Ca₆SSe₃Te₂ (C2/m, no. 12) / MS-PBEl (remark: doubtful: it includes the strain energy of another functional's geometry) / formation energy: -1.94 eV per atom
Nb₂InScS₈ (P2, no. 3) / MACE-MPA-0+D3(BJ) (machine-learned potential) / formation energy: -0.99 eV per atom
Al₄Pt (R-3m, no. 166) / DFT-LDA / atomic volume: 15.5 Å³ per atom
Zn₄Pd₄CaBa (Cmmm, no. 65) / hybrid DFT (HSE06) / calculated electronic band gap: 0.00 eV
cubic niobium stannide / hybrid DFT (HSE06) / atomic volume: 18.4 Å³ per atom; vs experiment: volume = 18.64 Å³/atom (diffraction)
Cs₂TeO₄ (cesium tellurate) (I4/mmm, no. 139) / DFT (PBEsol) / compression modulus: 42 GPa
SnSc₂O (R-3m, no. 166) / DFT (r2SCAN) / atomic volume: 16.8 Å³ per atom
Na₂RbSbSeS₃ (Cm, no. 8) / G0W0+BSE / exciton binding energy (lowest direct state): 1.069 eV / lowest bright exciton energy: 3.464 eV / refractive index at 589 nm including excitonic effects: 2.070
RuNbZrC (P-6m2, no. 187) / r2SCAN+SOC / atomic volume: 14.6 Å³ per atom
AgAl₄ScSe₈ (R3m, no. 160) / PET-MAD-S 1.6 (machine-learned potential) / arithmetic mean of the Voigt and Reuss shear moduli: 22.60 GPa / E_VRH: 61.09 GPa / ω_max(Γ) of the simulation cell: 371.4 1/cm / ΔE_mix vs. F-43m Sc₅AgSe₈ and F-43m Al₅AgSe₈: 17.60 meV atom⁻¹ / ν_VRH: 0.352 / vL (polycrystal): 4.592 km s⁻¹
HfGeO₄ (hafnium germanate) (Cmmm, no. 65) / DFT-LDA / reciprocal of the direction-averaged inverse hole effective mass: 1.680 m_0
LaScNi2Sn2 (P-3m1), +0.75% shear strain between [11-20] and [0001] / DFT (r2SCAN) (remark: without LO-TO splitting) / highest optical phonon frequency at Γ: 230 1/cm
Hf2NbC3 (P-3m1) / PET-OMat-S (machine-learned potential) / elastic stiffness coefficient c44: 191.4 GPa / ν_VRH: 0.214 / vL (polycrystal): 6.567 km s⁻¹ / transverse wave speed cT in a polycrystalline solid: 3.961 km s⁻¹ / Debye temperature from elastic wave velocities: 567.7 K
SnGaMn (I4mm, no. 107), +1.5% (001) biaxial strain / LAK / density of electronic states g(E) within roughly 0.4 eV on either side of the Fermi level: 0.496 states/eV per atom / largest atomic spin magnetic moment: 3.907 μ_B
HgCd₂SeTe₂ (P3m1, no. 156) / DFT (r2SCAN) / atomic volume: 33.2 Å³ per atom
open-framework silicon (Si24), +1% (010) biaxial strain / hybrid DFT (HSE06) / atomic volume: 22.0 Å³ per atom; vs experiment: unstrained Si (Fd-3m): volume = 20.02 Å³/atom (diffraction)
Bi₂Ca₃Ba₃SbH₃ (R32, no. 155), at 2 gigapascals / DFT-LDA / calculated minimum direct band gap: 0.542 eV
L12 PtMn₃, +1.2% [110] uniaxial strain / DFT (PBEsol) (remark: doubtful) / min. optical phonon freq. at Γ (imag. as negative): 135.3 1/cm
Hf₂CSn (R3m, no. 160) / DFT (r2SCAN) / ρλ perpendicular to the c-axis: 11.29 10⁻¹⁶ Ω m² / (ρλ)_c: 37.67 10⁻¹⁶ Ω m²
ZnAuMg₆ (I4/mmm, no. 139) / DFT (r2SCAN) / formation energy: -0.17 eV per atom
AuIr₂ (Fd-3m, no. 227) / r2SCAN-L / density of electronic states g(E) within roughly 0.2 eV on either side of the Fermi level: 1.336 states/eV per atom / spin polarization near EF: -46.27 % / largest atomic spin magnetic moment: 0.570 μ_B
Cu₂AuSbS₄ (I-42m, no. 121) / DFT (r2SCAN) / atomic volume: 20.6 Å³ per atom
GaAs (P42/mnm), +3.6% biaxial strain in the (001) plane / GFN1-xTB (tight binding) (remark: without LO-TO splitting) / highest optical phonon frequency at Γ: 215 1/cm; vs experiment: unstrained GaAs (F-43m): highest zone-centre phonon = 269.1 cm⁻¹ (polycrystal, 295 K, micro-Raman)
CdCaBaSb₂ (Cmc2₁, no. 36) / DFT (PBEsol) (remark: without LO-TO splitting) / highest optical phonon frequency at Γ: 215 1/cm